Computed values

DFT (PBEsol) predicts that Li2AuSn [F-43m, cubic] has a magnetic moment of 0.00 μ_B/atom.

PET-MAD, anharmonic (SCPH), on a structure that the potential relaxed and DFT didn't predicts that Ta2O5 [I4_1/amd, tetragonal] (temperature: 300) has a static frequency of the softest supercell mode at 300 K from SCPH with an MLIP of 21 1/cm, a SCPH static frequency of the lowest cell-doubling phonon at 300 K with an MLIP of 21 1/cm, a static frequency of the lowest-lying zone-centre optic mode, provided it is polar, at 300 K by SCPH with a machine-learning interatomic potential of 31 1/cm, a lattice anharmonicity σ for thermal plus zero-point displacements at 300 K by SCPH with a machine-learning force field of 0.26, a F_vib(300 K, SCPH, MLIP) of 34.6 meV per atom and a lowest temperature of dynamical stability from SCPH with an MLIP of 0.0 K.

r2SCAN+rVV10 predicts that BaMg2In2 [I4/mmm, tetragonal] has a D_calc of 4.68 g/cc, a formation energy with respect to competing phases of -20 meV per atom, a cohesive energy (E_coh) of 2.65 eV atom⁻¹ and a N(EF) of 0.43 per eV per atom.

DFT (r2SCAN) gives LiMgIn4 [P4/mmm] an enthalpy of formation of -0.17 eV atom⁻¹.

As measured, NaZnF3 (Pnma) has a volume of 11.72 Å³/atom (293 K, diffraction). DFT (r2SCAN) gives perovskite NaZnF3 an atomic volume of 11.6 Å3/atom.

DFT (r2SCAN) gives LaB2C2 [I4/mcm, tetragonal] a magnetic moment of 0.00 μ_B/atom.

hybrid DFT (HSE06) gives AgWO3(OH)·H2O [P2_1, monoclinic] a theoretical energy band gap of 3.18 eV.

DFT (r2SCAN) predicts that LiTiPt2 [Fm-3m, cubic] has a D_calc of 12.91 g/cc, a formation energy with respect to competing phases of 41 meV per atom, a cohesive energy (E_coh) of 5.28 eV atom⁻¹ and a N(EF) of 0.63 per eV per atom.

r2SCAN+rVV10 gives Pb3O2(CO3) [Cmc2_1, orthorhombic] a magnetic moment of 0.00 μ_B/atom.

DFT (r2SCAN) predicts that Rb3VO4 [I-42m, tetragonal] has a D_calc of 3.67 g/cc, a formation energy with respect to competing phases of 64 meV per atom and a cohesive energy (E_coh) of 4.57 eV atom⁻¹.

DFT (r2SCAN) gives Nd3TaO7 [C2221] a D_calc of 7.45 g/cc and a formation energy with respect to competing phases of -33 meV per atom.

DFT (r2SCAN) gives CuF2 [P2_1/c, monoclinic] an atomic volume of 11.2 Å3/atom.

DFT (r2SCAN) predicts that TlInO2 [R-3m, rhombohedral] has an electron band mass of 0.27 m₀.

r2SCAN, Reuss's bound at 300 K predicts that Sr2ZnSi2O7 [P-42_1m, tetragonal] has a Reuss bulk modulus KR at 300 K (r2SCAN) of 93.5 GPa.

r2SCAN+D4 predicts that HfSeS2 [Pm, monoclinic] has an atomic volume of 21.6 Å3/atom.

a learned potential, quasi-harmonic to first order, on a structure that the potential relaxed and DFT didn't predicts that Cu3Ge4As7 [R3, rhombohedral] has a MLIP-predicted CLTE at T = 300 K, averaged over the three axes of 6.4 ppm/K, a mean linear thermal expansion coefficient from 300 to 1000 K predicted by a machine-learning potential of 6.9 ppm/K, a MLIP-predicted mode-averaged Gruneisen parameter at T = 300 K of 0.80, a (∂P/∂T)_V at 300 K from a machine-learned interatomic potential of 1.45 MPa/K, an a-axis CTE at 300 K (MLIP) of 5.9 ppm/K and a linear thermal expansion coefficient along the b axis at 300 K from a machine-learned potential of 5.9 ppm/K.

hybrid DFT (HSE06) gives SrBeH4 [I4_1/amd, tetragonal] a theoretical lowest direct bandgap of 4.02 eV.

DFT (r2SCAN) predicts that monoclinic ScOF [P21/c] (remark: or more) has a hole effective mass in the heaviest direction of 50 m₀.

DFT (r2SCAN) gives K2SnI4 [C2/m, monoclinic] an atomic volume of 49.3 Å3/atom.

DFT (r2SCAN) gives GeH [P6_3/mmc, hexagonal] an electron band mass of 0.09 m₀.

r2SCAN with independent particles and HSE06's gap predicts that InGeTe3 [R-3, rhombohedral] has a photovoltaic efficiency limit for an absorber thickness of 50 nm of 16.0 %.

r2SCAN+rVV10 gives NaBaSb [P-62m] an average effective mass of the heavier carrier of 0.37 m₀.

r2SCAN+rVV10 gives K2AgAuTe2 [P2/m] a theoretical energy band gap of 1.10 eV.

DFT (r2SCAN) gives Zr12IrSb3 [P1] an atomic volume of 22.7 Å3/atom.